First-principles data

crystal & space group & case & experiment & theory & remark & result \\
\hline
Rb₃(CO₃)F & R3̄c & - & - & DFT (r2SCAN) & - & net magnetization 0.00 Bohr magnetons per atom \\
beta-nickel monoaluminide & - & - & shear modulus = 71.5 GPa (B2, 298 K), Young's modulus = 195 GPa (single crystal, scanning acoustic microscopy and depth-sensing indentation) & DFT (r2SCAN) & - & elastic shear modulus 84 GPa; Young's modulus 218 GPa \\
Ag₂PdF₄ & I4/mmm & (1 0 1)-oriented surface & - & HSE06, as a correction to r2SCAN+rVV10 & - & IP (HSE06) 7.37 eV; EA (HSE06) 4.09 eV \\
InGe2SbTe5 & P3m1 & (11-20) surface & - & r2SCAN+rVV10 & - & surface energy γ 0.45 J/m^2 \\
olivine-type CaMnGeO₄ & - & - & - & r2SCAN+U & - & maximum atomic magnetic moment μ_max 4.28 μ_B; magnetisation μ_0M 0.00 T; energy by which FM order is favored over the best competing order -4 meV per magnetic atom \\
CaCdPb & P6̄2m & (112̄0)-oriented surface & - & DFT (r2SCAN) & - & surface energy γ 0.70 J/m^2 \\
Hg₂BiI & P4̄m2 & no spin & - & r2SCAN+rVV10 & - & formation energy from the elements 0.00 eV atom⁻¹ \\
ordered Hf₂.₅Zr₁.₅N & C2/m & (2 0 1̄)-oriented surface & - & DFT (r2SCAN) & on (20−1), O next to Hf and Zr, H to Hf & dissociative chemisorption energy of H₂O with fragments on neighbouring sites at the r²SCAN level -3.74 eV \\